According to r2SCAN+rVV10, antimony thiophosphate (space group P1̄) has a volume of 25.6 Å³/atom. In experiments on it, the volume is 25.58 Å³/atom (293 K, diffraction).

At the r2SCAN+DMFT at 600 K level, Mg₅VO₆ (space group C2/m) shows a magnetic ions' share of the states at the poorer edge of the gap by DMFT, taken as 0 if there is no gap or a wide band sets it of 53 %.